| Compound | Symmetry | System | Method | Remark | Result | experiment |
|---|---|---|---|---|---|---|
| ordered Al0.5Ga0.5P | P3m1, No. 156 | - | GFN1-xTB (tight binding) | - | cell volume per atom 21.9 Å^3/atom | - |
| CuPt-ordered Ga2PAs | R3m | - | DFT (PBEsol) | - | cell volume per atom 21.6 Å^3/atom | - |
| InAlP2 | Pmc21 | - | r2SCAN+D3(BJ) | - | calculated bandgap 1.81 eV | Al0.5In0.5P (alloy, F-43m): smallest direct gap 2.61 eV (film, 6e+17 carriers per cm³, p-type cladding layer in laser structure, photoreflectance) |
| TaGeSi | I4mm, No. 107 | uniaxial strain ∥ [110]: -1% | PET-OMat-S (machine-learned potential) | - | energy relative to the unstrained structure 1.457 meV per atom; uniaxial stress (tension positive) -3.111 GPa | - |
| lithium magnesium nitride | Pnma, No. 62 | biaxial ε∥ = -4.5%, (100) plane | DFT (PBEsol) | without LO-TO splitting | highest phonon wavenumber at q = 0 (without LO–TO splitting) 676 cm⁻¹ | - |
| TlBiMo2O6 | Pmm2 | -1.5% biaxial strain in the (100) plane | r2SCAN+rVV10 | - | mean density of states in a window of roughly ±0.2 eV centred on EF 0.261 states/eV per atom; average in-plane normal stress (+ tensile, − compressive) -6.055 GPa | - |
| ZnReS4 | P2/m, No. 10 | under 3 GPa | DFT (PBEsol) | - | cell volume per atom 16.1 Å^3/atom | - |
| Tm2Mn3Sn5 | Cmc21, No. 36 | - | DFT (PBE) | - | heat of formation -0.17 eV per atom | - |
| Be3MnCoZn3 | P-4m2, No. 115 | - | DFT-LDA | - | heat of formation -0.02 eV per atom | - |
| ordered Hf0.25Ti0.75O2 | P-4m2, No. 115 | - | GW (G0W0 from PBEsol) | - | calculated bandgap 3.74 eV | - |
| Hf2TiC3 | I4/mmm, No. 139 | - | DFT (PBE) | doubtful: it includes the strain energy of another functional's geometry | heat of formation -0.89 eV per atom | - |
| TiMn2 Laves phase | - | biaxial ε∥ = -2%, (0001) plane | DFT (PBEsol) | - | cell volume per atom 11.9 Å^3/atom | unstrained TiMn2 (P63/mmc): volume 13.27 Å³/atom (diffraction) |
| Mg2TlAlCl8 | Cmmm, No. 65 | under 2 GPa | DFT (PBEsol) | - | cell volume per atom 23.0 Å^3/atom | - |
| SnBiSbSe4 | - | sheet | DFT-LDA | - | calculated direct band gap 0.748 eV | - |
| ordered Ge0.5Si0.5O2 | I41md, No. 109 | - | DFT (PBE) | - | a-axis length 6.168 Å; unit-cell parameter c 5.605 Å; density 5.131 g/cm^3; mean NN distance 1.799 Å | - |
| SrZrFe4 | F-43m, No. 216 | under 4 GPa | DFT (PBE) | doubtful | relative change in volume ΔV/V0 -3.946 % | - |
| 2H-Si0.5Ge0.5 | - | uniaxial strain ∥ [11-20]: -3% | PET-OMAD-S (machine-learned potential) | - | cell volume per atom 20.8 Å^3/atom | - |
| CoFe | Cm, No. 8 | ε = +2.4% along [100], all other strain components zero | MACE-MPA-0 (machine-learned potential) | - | energy relative to the unstrained structure 6.113 meV per atom; uniaxial stress (tension positive) 6.895 GPa | - |
| ordered Cd0.5Hg0.5Br2 | P-4m2, No. 115 | - | PBE+D3 | - | elastic stiffness constant C13 12.58 GPa; elastic stiffness constant C33 15.89 GPa; elastic stiffness constant C44 2.48 GPa; Hill-averaged Poisson ratio 0.388 | - |
| rutile germanium(IV) oxide | P42/mnm, No. 136 | +3.38% shear deformation between [110] and [001] | HSE06@PBE | - | calculated direct band gap 3.422 eV | unstrained GeO2 (rutile, P42/mnm): band gap 4.68 eV |
| NaMgAs | P4/nmm, No. 129 | under 0.5 GPa | DFT (PBEsol) | - | relative change in volume ΔV/V0 -1.349 % | - |
| Na4IrO4 | I4/m, No. 87 | uniaxial strain ∥ [110]: -3.6% | DFT (PBE) | - | cell volume per atom 13.6 Å^3/atom | - |
| B4N3Sb | Amm2, No. 38 | - | r2SCAN+rVV10 | - | cell volume per atom 15.1 Å^3/atom | - |
| NiCuAl | I4mm | -1% biaxial strain in the (100) plane | DFT (PBEsol) | - | mean density of states in a window of roughly ±0.2 eV centred on EF 0.450 states/eV per atom; ⟨vF⟩ 6.551 10⁵ m/s; energy relative to the unstrained structure -0.398 meV per atom | - |